DFT results

Crystal  Space group  System  Functional  Remark  Result  experiment
Cu3AgPt  R3m  -  PBE  -  density of electronic states g(E) within roughly 0.2 eV on either side of the Fermi level 0.348 states/eV per atom  -
ZrTaC2  P4/mmm  -  PBE  -  density of electronic states g(E) within roughly 0.2 eV on either side of the Fermi level 0.288 states/eV per atom  -
Pd  Fm-3m  (111) surface, 6.7 Å film  r2SCAN  -  density of electronic states g(E) within roughly 0.2 eV on either side of the Fermi level 2.237 states/eV per atom  -
Al6CuRu2  C2/m  (1 0 0) slab, 8.4 Å thick layer  r2SCAN  -  density of electronic states g(E) within roughly 0.2 eV on either side of the Fermi level 0.335 states/eV per atom  -
TaHf2S5Se  Cm  ultrathin sheet, 2-layer  PBE  -  density of electronic states g(E) within roughly 0.2 eV on either side of the Fermi level 0.297 states/eV per atom  -
tetragonal WSi2  I4/mmm  (101) surface, 14.9 Å film  PBEsol  -  density of electronic states g(E) within roughly 0.2 eV on either side of the Fermi level 0.379 states/eV per atom  -
NiAs-type CrSb  P63/mmc  (11-20) surface, 3.9 Å film  PBE  -  density of electronic states g(E) within roughly 0.2 eV on either side of the Fermi level 0.394 states/eV per atom; electron spin polarization in an energy window around E_F 92.10 %; maximum spin magnetic moment on a single atom 3.667 μB  -
FeSe  -  slab cut parallel to the (10-10) plane, t ≈ 10 Å, outermost Se atoms replaced with Te  PBE  -  density of electronic states g(E) within roughly 0.2 eV on either side of the Fermi level 1.107 states/eV per atom; electron spin polarization in an energy window around E_F -40.52 %; maximum spin magnetic moment on a single atom 2.011 μB  -
Ti2GaAl  Pmmm  (110) surface, 9.3 Å film  RPBE  -  density of electronic states g(E) within roughly 0.2 eV on either side of the Fermi level 1.122 states/eV per atom  -
Ga3ScC3  P-6m2  (11-20) slab, 5.1 Å thick layer  r2SCAN+D3(BJ)  -  density of electronic states g(E) within roughly 0.2 eV on either side of the Fermi level 0.131 states/eV per atom  -
Ag2CuAl  I-4m2  (100) surface, 3.8 Å film  PBEsol  -  density of electronic states g(E) within roughly 0.2 eV on either side of the Fermi level 0.427 states/eV per atom  -
WC-type MoP  -  (11-20) slab, 6.4 Å thick layer  r2SCAN+rVV10  -  density of electronic states g(E) within roughly 0.2 eV on either side of the Fermi level 0.691 states/eV per atom  -
NaTl-type ZnLi  Fd-3m  (1 1 1) slab, 3.5 Å thick layer  PBE  -  density of electronic states g(E) within roughly 0.2 eV on either side of the Fermi level 0.268 states/eV per atom  -
WNbS4  Cm  ultrathin sheet, 3-layer  PBE+D3(BJ)  -  density of electronic states g(E) within roughly 0.2 eV on either side of the Fermi level 0.474 states/eV per atom  -
YInN2  P4/mmm  (110) surface, 4.8 Å film  PBE  doubtful  density of electronic states g(E) within roughly 0.2 eV on either side of the Fermi level 0.096 states/eV per atom  -
OsO2  P4_2/mnm  (0 0 1) slab, 9.6 Å thick layer  PW91  -  density of electronic states g(E) within roughly 0.2 eV on either side of the Fermi level 0.402 states/eV per atom  -
Co2W2BAs  Pmn2_1  (1 0 0) slab, 5.1 Å thick layer  PBEsol  -  density of electronic states g(E) within roughly 0.2 eV on either side of the Fermi level 0.904 states/eV per atom  -
fct PtCo  -  -  PBE  -  density of electronic states g(E) within roughly 0.2 eV on either side of the Fermi level 1.137 states/eV per atom; avg. Fermi velocity v_F 3.713 10⁵ m/s; electron spin polarization in an energy window around E_F -64.63 %; maximum spin magnetic moment on a single atom 1.905 μB  ordered moment 1.7 μB (for Co, on a powder)
BaSrCuO3  Imm2  (010) surface, 6.0 Å film  PBE  -  density of electronic states g(E) within roughly 0.2 eV on either side of the Fermi level 0.441 states/eV per atom  -
ordered Hf0.5Zr0.5Zn  P4mm  (1 1 0) slab, 8.7 Å thick layer  PBE  -  density of electronic states g(E) within roughly 0.2 eV on either side of the Fermi level 0.875 states/eV per atom  -
TiN  -  -  PBEsol  -  density of electronic states g(E) within roughly 0.2 eV on either side of the Fermi level 0.420 states/eV per atom; avg. Fermi velocity v_F 7.107 10⁵ m/s  -
L10 CuNi  P4/mmm  (1 1 0) slab, 14.2 Å thick layer  LDA  doubtful  density of electronic states g(E) within roughly 0.2 eV on either side of the Fermi level 1.345 states/eV per atom  -
SnAuCu  I4/mmm  -  r2SCAN  -  density of electronic states g(E) within roughly 0.2 eV on either side of the Fermi level 0.282 states/eV per atom  -
NiCo2Ir  -  slab cut parallel to the (100) plane, t_film ≈ 10 Å, surface ∥ parent {100}_tet, Pt replacing the outermost Co  r2SCAN  -  density of electronic states g(E) within roughly 0.2 eV on either side of the Fermi level 0.932 states/eV per atom; electron spin polarization in an energy window around E_F -47.94 %; maximum spin magnetic moment on a single atom 2.108 μB  -